ordered Mn₂HgSe₀.₅Te₂.₅ (space group Cm, No. 8)
functional: PBEsol
mean density of states in a window of roughly ±0.4 eV centred on EF: 0.411 states/eV per atom
spin polarization near the Fermi level: -62.55 %
largest local magnetic moment (spin contribution): 4.294 Bohr magnetons

TaIn2O4 (space group Imma)
functional: PBEsol
formation energy: -1.81 eV per atom

ordered Hg₀.₅Zn₀.₅SnSb₂ (space group Fmm2, No. 42)
functional: HSE06
remark: doubtful: it includes the strain energy of another functional's geometry
energy per atom referenced to the I-4 atomic arrangement: 7.809 meV atom⁻¹

MoPtAu (space group Cmmm)
functional: PBEsol+DMFT
calculated band gap Eg: 0.00 eV

GeSi₅ (space group P-3m1, No. 164)
functional: GLLB-SC
electron band mass: 0.28 m0

ordered BeZnS₀.₅Te₁.₅ (space group Pmm2, No. 25), at 1 GPa
functional: TASK
absorption edge at α = 10 μm⁻¹: 3.960 eV
spectral reflectance at 589 nm: 19.12 %
index of refraction at 589 nm: 2.554
imaginary part of the refractive index at 589 nm: 0.000
index of refraction at 193 nm: 2.851
imaginary part of the refractive index at 193 nm: 2.544

Ba₂SnTe₅ (space group Cm, No. 8)
functional: PET-MAD-S 1.6 (machine-learned potential)
K0: 23 GPa

RuCoAl2 (space group P4/mmm)
functional: HLE17
calculated band gap Eg: 0.00 eV

ordered NiMo₀.₇₅W₀.₂₅S₄ (space group C2, No. 5)
functional: r2SCAN
average of the 3 shortest interatomic distances from the S site: 2.340 Å

AsO₂ (space group I4₁/amd, No. 141)
functional: r2SCAN
mean atomic volume: 12.2 Å3/atom
lab value: AsO2 (Pnma): volume = 13.63 Å³/atom (diffraction)

Ge₂MnReO₆ (space group Fm-3m, No. 225)
functional: CHGNet 0.3.0 (machine-learned potential)
mean atomic volume: 12.4 Å3/atom

Co3PdNi2 (space group P2/m)
functional: EAM (force field)
wavenumber of the lowest-lying optical phonon at the Brillouin zone centre (negative if imaginary): 91.75 cm^-1

Sc₂HfNiCu₂Al₃ (space group Amm2, No. 38), +3.6% biaxial strain in the (001) plane, other dimensions held
functional: r2SCAN
average nearest-neighbor distance: 2.623 Å
shortest Ni nearest-neighbour distance: 2.514 Å
maximum distance from Ni to its first-shell neighbors: 2.862 Å

Mn₃Al₂B₂ (space group Cmmm, No. 65), spins alternating (001) planes
functional: PBEsol
mass density: 5.820 g/cm³
average nearest-neighbor distance: 2.107 Å

ZrS2 (space group P63mc), -0.5% biaxial strain in the (0001) plane
functional: MACE-MPA-0+D3(BJ) (machine-learned potential)
mean atomic volume: 22.2 Å3/atom

BeZn₃Se₄ (space group P-43m, No. 215), +1.5% uniaxial strain along [001]
functional: LDA
electron band mass: 0.12 m0